crystal & space group & system & measured & theory & calculated energy gap [eV] \\
\hline
BaMg$_{2}$AgSi & Fmm2, No. 42 & - & - & GGA-PBEsol & 0.00 \\
BaGa & P6$_{3}$/mmc, No. 194 & - & - & HSEsol & 0.00 \\
Mg$_{5}$Zn & R32, No. 155 & - & - & HSE & 0.00 \\
ordered Hg$_{0.25}$Zn$_{0.75}$Se (11$\bar{2}$0) surface & P3m1, No. 156 & thickness t = 4.1 Å & - & HSE & 3.18 \\
Pd$_{3}$Ag$_{2}$Sn (0 0 1) surface & P2/m, No. 10 & thickness t = 13.9 Å & - & HSE & 0.00 \\
KI & Fm$\bar{3}$m, No. 225 & - & band gap = 6.2 eV (rocksalt) & MS2 & 4.76 \\
Sr$_{2}$InAu$_{3}$Sn$_{4}$ & P$\bar{4}$m2, No. 115 & - & - & HSE & 0.00 \\
ordered Mg$_{0.4}$Zn$_{0.6}$Te (1 0 0) surface & I$\bar{4}$m2, No. 119 & thickness t = 8.8 Å & - & HSE12 & 3.13 \\
NaSi6 & Cmcm & - & - & HSE03 & 0.00 \\
Al$_{3}$InSbTe$_{3}$ & Immm, No. 71 & - & - & GGA-PBEsol & 0.00 \\
HfPtNiZn (1 0 0) surface & I$\bar{4}$m2, No. 119 & thickness t = 5.9 Å & - & HSE & 0.00 \\
ZnGePAs (0 1 0) surface & Cc, No. 9 & thickness t = 3.9 Å & - & GGA-PBEsol & 1.11 \\